DFT results

When CsTaP2O8 (C2/m, monoclinic) is calculated with DD-RSH-CAM, the calculated widest gap near the Fermi level is 7.606 eV and the calculated gap between filled and empty levels is 7.606 eV.
When V_Cl^0 in Cs2MnCl6 (Fm-3m, cubic) (supercell of 36 atoms) is calculated with HSE06, the calculated widest gap near the Fermi level is 1.687 eV, the calculated gap between filled and empty levels is 1.687 eV, the net spin moment of the cell is 13 μB and the largest spin moment on one atom is 3.788 μB.
When Ni4B4ClF19 (C2) is calculated with HSE06 (remark: not the ground state), the calculated widest gap near the Fermi level is 4.841 eV, the calculated gap between filled and empty levels is 4.841 eV and the largest spin moment on one atom is 1.804 μB.
When Ag_Cd in CdGeN2 (cadmium germanium nitride) (I-42d, tetragonal) (Ag doping level: 10%) is calculated with HSE06 (remark: doubtful), the calculated widest gap near the Fermi level is 1.048 eV.
When BaCu2Te2 (Pnma, orthorhombic) is calculated with r2SCAN, the calculated widest gap near the Fermi level is 0.815 eV and the calculated gap between filled and empty levels is 0.815 eV.
When Bi_Sb in B4PAsSb2 (I-42m, tetragonal) (1-in-8 replacement) is calculated with PBEsol, the calculated widest gap near the Fermi level is 0.560 eV and the calculated gap between filled and empty levels is 0.560 eV.
We ran r2SCAN+D3(BJ) on V_Ba^0 (7-fold site) in Ba2CdBi2 (Cmc21, orthorhombic) (supercell of 30 atoms) and found that its calculated widest gap near the Fermi level is 0.335 eV and its calculated gap between filled and empty levels is 0.000 eV.
We ran PBEsol on W_Y (site 2 of 2) in hexagonal yttrium indium oxide (P63cm, hexagonal) (1-in-6 replacement) and found that its calculated widest gap near the Fermi level is 1.599 eV and its calculated gap between filled and empty levels is 0.000 eV. Measurements on undoped YInO3 (P63cm) find a band gap of 3.8 eV (powder, diffuse reflectance edge).